Pb<sub>6</sub>Se<sub>5</sub>Te [P-6m2, No. 187]
functional: DFT-LDA
E<sub>f</sub>: -0.39 eV per atom

ZB InP, +1.6% axial strain in the [001] direction
functional: Vashishta (force field)
remark: without LO-TO splitting
highest-frequency Γ mode without LO–TO splitting: 317 cm^-1
observed: InP (F-43m): highest zone-centre phonon = 304 cm⁻¹ (at room temperature, by Raman scattering, on a single crystal)

Al<sub>2</sub>SeS [P3m1, No. 156], under biaxial strain of +4.5% in the (0001) plane
functional: r2SCAN+D3(BJ)
a-axis lattice constant: 3.811 Å
length of lattice vector c: 31.43 Å
ρ: 2.772 g/cc
average nearest-neighbor distance ⟨d<sub>NN</sub>⟩: 2.422 Å
minimum distance from Al to its nearest neighbors: 2.382 Å
maximum first-shell Al–neighbour separation r<sub>max</sub>: 2.568 Å

TaS<sub>2</sub> [R-3m, No. 166]
functional: DFT-LDA
E<sub>f</sub>: -1.21 eV per atom
observed: TaS2 (hexagonal): formation enthalpy = -354 kJ/mol, or -1.223 eV/atom (298 K)

Al<sub>3</sub>PAs<sub>2</sub> [Imm2, No. 44], +1% axial strain in the [010] direction
functional: GGA-PBEsol
remark: without LO-TO splitting
highest-frequency Γ mode without LO–TO splitting: 413 cm^-1

GaAlSb<sub>2</sub> [P3m1, No. 156]
functional: GGA-PBE
Hill-averaged shear modulus G<sub>H</sub>: 27.08 GPa
E<sub>VRH</sub>: 68.05 GPa
second-order elastic constant C<sub>11</sub>: 87.19 GPa
second-order elastic constant C<sub>12</sub>: 30.38 GPa
second-order elastic constant C<sub>13</sub>: 20.35 GPa
second-order elastic constant C<sub>33</sub>: 102.5 GPa

Ta<sub>3</sub>W<sub>2</sub>N<sub>5</sub> [Amm2, No. 38], in the Ta<sub>3</sub>Nb<sub>2</sub>N<sub>5</sub> lattice
functional: DFT-LDA
density of states within about 0.2 eV of the Fermi energy: 0.358 states/eV per atom

Ni<sub>2</sub>Si<sub>2</sub>O<sub>7</sub> [C2/m, No. 12]
functional: PBE+U
E<sub>f</sub>: -2.09 eV per atom

GaYN<sub>2</sub> [P3m1, No. 156]
functional: HSE06@PBE
calculated E<sub>g</sub>^dir: 2.058 eV

NaSbN<sub>2</sub> [R-3m, No. 166]
functional: GGA-PBEsol
V/N: 12.6 Å³ per atom

FeCo<sub>2</sub>Ni<sub>4</sub>Au [Pmm2, No. 25]
functional: EAM (force field)
incompressibility: 158 GPa

Al<sub>3</sub>B<sub>5</sub>C [Amm2, No. 38], under biaxial strain of -1.5% in the (001) plane
functional: PET-OMAD-S (machine-learned potential)
E<sub>strain</sub>: 5.127 meV per atom
average of the two in-plane principal stresses (tension taken as positive): -6.775 GPa

Y<sub>2</sub>InGaO<sub>6</sub> [P-6m2, No. 187]
functional: r²SCAN
remark: doubtful: it includes the strain energy of another functional's geometry
E<sub>f</sub>: -2.90 eV per atom

Ga2AlN3 [P3m1], +3% uniaxial strain along [11-20]
functional: r2SCAN+D3(BJ)
calculated band gap: 2.66 eV
observed: Ga2AlN3 (alloy, P63mc): band gap = 4.09 eV (film, photoluminescence peak)

Ti<sub>2</sub>VCN<sub>2</sub> [P-3m1, No. 164], +0.8% axial strain in the [0001] direction
functional: PET-MAD-S 1.6 (machine-learned potential)
E<sub>strain</sub>: 0.644 meV per atom
uniaxial stress (tension positive): 2.728 GPa

Rb<sub>2</sub>PdBr<sub>4</sub> [P4/mmm, No. 123]
functional: PET-OMat-S (machine-learned potential)
lowest zone-center optical phonon frequency (negative if imaginary): 44.26 cm^-1

GeSnO<sub>3</sub> [Amm2, No. 38]
functional: LAK
m<sub>e</sub>*: 0.35 mₑ

Nb₂WVS₈ [P3m1, trigonal]
functional: PBE+D3(BJ)
calculated band gap: 0.00 eV

CoCu<sub>3</sub> [R-3m, No. 166], under biaxial strain of -4.5% in the (11-20) plane, other dimensions fixed
functional: vdW-DF2
density of states within about 0.2 eV of the Fermi energy: 0.607 states/eV per atom
mean Fermi speed: 4.566 10⁵ m/s
spin polarization around the Fermi energy: -50.20 %
maximum spin magnetic moment on a single atom: 1.606 μ_B
E<sub>strain</sub>: 51.08 meV per atom
average of the two in-plane principal stresses (tension taken as positive): -16.05 GPa

Sn<sub>5</sub>S<sub>9</sub>Se, atomically thin sheet, ε<sub>biax</sub> = +1% in plane
functional: GGA-PBE
remark: doubtful
valence band maximum below the vacuum level: 6.38 eV

Zn<sub>2</sub>HfSiO<sub>6</sub> [R3, No. 146]
functional: MACE-MPA-0 (machine-learned potential)
V/N: 10.6 Å³ per atom

GaSbSeTe2 [C2/m]
functional: PBE+D3(BJ)
E<sub>f</sub>: -0.19 eV per atom

Ti<sub>3</sub>HfCN<sub>3</sub> [Amm2, No. 38], under biaxial strain of +2.25% in the (100) plane, other dimensions fixed
functional: PET-OMat-S (machine-learned potential)
E<sub>strain</sub>: 18.88 meV per atom
average of the two in-plane principal stresses (tension taken as positive): 12.45 GPa

CrTaSe4, sheet
functional: optB88-vdW
work function φ: 5.37 eV